Simulation summary

crystal; symmetry; case; method; remark; result; measured
ordered Zr0.5Ti0.5S1.5Se0.5; No. 156; S-site P (site 2 of 3), sublattice concentration 1/12; r²SCAN+D3(BJ); doubtful; density of states within about 0.4 eV of the Fermi level 0.226 states/eV per atom; -
Ti2CN; No. 166; N-site B, sublattice concentration 1/7; GGA-PBEsol; -; density of states within about 0.4 eV of the Fermi level 0.283 states/eV per atom; -
Si2CGe; No. 115; Ge-site Bi, sublattice concentration 1/8; LDA; -; density of states within about 0.4 eV of the Fermi level 0.251 states/eV per atom; -
W2B (tungsten boride); No. 140; W-site Mo, sublattice concentration 1/16; r²SCAN; -; density of states within about 0.4 eV of the Fermi level 0.508 states/eV per atom; -
LuNi2B2C; I4/mmm; Cu substituting for Ni, 10% Cu; GGA-PBE; doubtful: the average over energy may be far from the value at the Fermi level itself, and can even change the other way; density of states within about 0.4 eV of the Fermi level 0.420 states/eV per atom; -
B2 CoFe; -; -; GGA-PBE; doubtful; "density of states within about 0.4 eV of the Fermi level 0.684 states/eV per atom; spin polarisation near the Fermi level -58.21 %"; -
SrAl2Si2; P-3m1; neutral Sr interstitial, 30-atom cell; GGA-PBEsol; -; density of states within about 0.4 eV of the Fermi level 0.201 states/eV per atom; -
PaPt3; P63/mmc; -; optB88-vdW; -; density of states within about 0.4 eV of the Fermi level 0.619 states/eV per atom; -
Be5Hf; P6/mmm; -; LDA; -; density of states within about 0.4 eV of the Fermi level 0.219 states/eV per atom; -
WReS4 (tungsten rhenium sulfide); -; 2D slab; LDA; -; density of states within about 0.4 eV of the Fermi level 0.384 states/eV per atom; -
ZrPt2Se3Te3; -; Se-site Sb (next to 2 Pt and 1 Zr) in a sheet, x_Sb = 11.1%; r²SCAN; -; density of states within about 0.4 eV of the Fermi level 0.176 states/eV per atom; -
WN; P3m1; O substituting for N, under +1.2% of biaxial strain in the (0001) plane, 1 in 18; AM05; -; density of states within about 0.4 eV of the Fermi level 0.463 states/eV per atom; -
Zn2CdSb2P4; No. 111; -; optB88-vdW; -; "density of states within about 0.4 eV of the Fermi level 0.211 states/eV per atom; highest zone-centre vibration of the computed cell 292.7 cm⁻¹"; -
TaNbN (tantalum niobium nitride); No. 156; Nb-site Bi, sublattice concentration 1/9; GGA-PBEsol; -; density of states within about 0.4 eV of the Fermi level 0.484 states/eV per atom; -
ZrWCS; No. 187; S-site Te (next to 6 Zr), sublattice concentration 1/8; GGA-PBEsol; -; density of states within about 0.4 eV of the Fermi level 0.422 states/eV per atom; -
Co; Fm-3m; -; revPBE; -; "density of states within about 0.4 eV of the Fermi level 1.078 states/eV per atom; spin polarisation near the Fermi level -71.97 %; largest spin moment on one atom 1.707 μB"; Co (cubic close-packed (fcc), nanocrystalline, Fm-3m): ordered moment 1.8 μB (film, 21.6 nm, for Co, 300 K, SQUID magnetometry)
R8 Ge; -; substitutional Sn dopant (site 1 of 2), x_Sn = 12.5%; RPBE; doubtful: the cells may differ in a second way, such as a distortion that only some of them made, so their differences needn't come from the stated change; density of states within about 0.4 eV of the Fermi level 0.238 states/eV per atom; -
RuOCl2; -; Ru-site Fe in a sheet, with 25% iron and -1% equibiaxial strain in the sheet plane; LDA+U; doubtful; "density of states within about 0.4 eV of the Fermi level 0.358 states/eV per atom; spin polarisation near the Fermi level -19.95 %"; -
rutile WO2; No. 136; O-site N, x_N = 12.5%; LAK; -; density of states within about 0.4 eV of the Fermi level 0.320 states/eV per atom; -
Nb4C2PS; No. 187; C-site O, 1-in-8 doping, with +2.4% equibiaxial strain parallel to (0001); GGA-PBEsol; -; density of states within about 0.4 eV of the Fermi level 0.437 states/eV per atom; -
In3Ga2Te3Se2; C2/m; Br substituting for Se, 25% Br; GGA-PBEsol; -; density of states within about 0.4 eV of the Fermi level 0.440 states/eV per atom; -
TaWMo2Se8 (tantalum tungsten molybdenum selenide); No. 25; -; PBE+D3(BJ); doubtful; density of states within about 0.4 eV of the Fermi level 0.273 states/eV per atom; -
PtNiSi2 (platinum nickel silicide); No. 99; -; r²SCAN; -; density of states within about 0.4 eV of the Fermi level 0.257 states/eV per atom; -
tetragonal WSi2; -; W-site Nb, 1-in-9 doping, with +2% equibiaxial strain parallel to (001); GGA-PBE; -; density of states within about 0.4 eV of the Fermi level 0.176 states/eV per atom; -
Fe7Ru; P-6m2; Mo substituting for Fe (site 3 of 3), 1 in 21; r²SCAN; doubtful; density of states within about 0.4 eV of the Fermi level 1.170 states/eV per atom; -
Mo; Im-3m; Pt substituting for Mo, 1 in 32; GGA-PBE; -; density of states within about 0.4 eV of the Fermi level 0.688 states/eV per atom; -
Ru3Ir intermetallic; No. 221; -; PBE+SOC; -; density of states within about 0.4 eV of the Fermi level 1.039 states/eV per atom; -
Co3Ni2Si10; Immm; -; r²SCAN+rVV10; -; density of states within about 0.4 eV of the Fermi level 0.204 states/eV per atom; -
CdSn5O6 (cadmium tin oxide); No. 25; O-site S (site 1 of 4), sublattice concentration 1/12; r²SCAN+rVV10; -; density of states within about 0.4 eV of the Fermi level 0.097 states/eV per atom; -
V2SeTe3; P3m1; -; LDA; -; "density of states within about 0.4 eV of the Fermi level 0.634 states/eV per atom; spin polarisation near the Fermi level -19.44 %; largest spin moment on one atom 0.969 μB"; -
YAuZn4 intermetallic; No. 191; Au-site Ag, x_Ag = 25%; GGA-PBE; -; density of states within about 0.4 eV of the Fermi level 0.427 states/eV per atom; -
ordered GaAs0.5Sb0.5; No. 160; neutral Sb-site vacancy (site 1 of 2), 32-atom supercell; r²SCAN+D3(BJ)-ATM; -; density of states within about 0.4 eV of the Fermi level 0.107 states/eV per atom; -